DFT results

Zn4O3S [Pmn2_1, no. 31]
functional: hybrid DFT (HSE06)
computed band-gap energy: 2.63 eV

τ-boride Zr2Co21B6
functional: DFT (r2SCAN)
computed band-gap energy: 0.00 eV

In2Ga4O9 [P-3c1, no. 165]
functional: G0W0 with spin-orbit coupling
computed band-gap energy: 4.16 eV

rock-salt LaSb [Fm-3m]
functional: HSE06 with spin-orbit coupling
computed band-gap energy: 0.00 eV
experimental value: band gap = 0 eV (NaCl type, a metal, no gap)

Ho2V2O7 [Fd-3m]
functional: hybrid DFT (HSE06)
remark: 4f levels left out
computed band-gap energy: 2.04 eV

calcite-type ScBO3 [R-3c, no. 167]
functional: hybrid DFT (HSE06)
computed band-gap energy: 6.30 eV

PdIn2 [Fm-3m]
functional: hybrid DFT (HSE06)
computed band-gap energy: 0.00 eV

orthorhombic CaZrO3
functional: hybrid DFT (HSE06)
computed band-gap energy: 5.64 eV

CaInF5 [C2/c, no. 15]
functional: hybrid DFT (HSE06)
computed band-gap energy: 6.89 eV

Ag2MgGeTe4 [I-4, no. 82]
functional: hybrid DFT (HSE06)
computed band-gap energy: 1.09 eV

SrZrO3 [Pnma]
functional: G0W0 with spin-orbit coupling
computed band-gap energy: 5.92 eV

double perovskite Sr2YTaO6
functional: hybrid DFT (HSE06)
computed band-gap energy: 5.50 eV
experimental value: optical gap = 4.7 eV (at room temperature, from the onset of optical absorption)

Rh2Sn [Pnma, no. 62]
functional: DFT (r2SCAN)
computed band-gap energy: 0.00 eV

α-B2O3
functional: DD-RSH-CAM
computed band-gap energy: 11.37 eV
experimental value: band gap = 9.0 eV (α, hexagonal)

spinel CdCr2S4 [Fd-3m, no. 227]
functional: hybrid DFT (HSE06)
computed band-gap energy: 1.98 eV
experimental value: optical gap = 1.6 eV (spinel, 298 K)

Ba2SrTeO6 [C2/m]
functional: G0W0 with spin-orbit coupling
computed band-gap energy: 6.03 eV

cubic Sc2O3
functional: hybrid DFT (HSE06)
computed band-gap energy: 5.69 eV
experimental value: band gap = 6.3 eV (bixbyite)

Ca2CuNiN2 [Pmmm, no. 47]
functional: DFT (r2SCAN)
computed band-gap energy: 0.00 eV

Ag3NbTe4 [P-43m, no. 215]
functional: r2SCAN+rVV10
computed band-gap energy: 1.18 eV

tetragonal Ru2Si3 [P-4c2]
functional: GW (G0W0@r2SCAN)
computed band-gap energy: 0.78 eV
experimental value: band gap = 0.44 eV (high-temperature, thermal gap)

sphalerite-type CdSe
functional: HSE06+D3
computed band-gap energy: 1.58 eV
experimental value: band gap = 1.67 eV (zincblende)

Cs3CoCl5 [Pnma, no. 62]
functional: r2SCAN+U+rVV10
computed band-gap energy: 3.72 eV

ZnCN2 [I-42d, no. 122]
functional: GW (G0W0@HSE06)
computed band-gap energy: 6.03 eV
experimental value: band gap = 4.32 eV (indirect gap)

ZnAl2GeN4 [Pmn21]
functional: DD-RSH-CAM with spin-orbit coupling
computed band-gap energy: 5.12 eV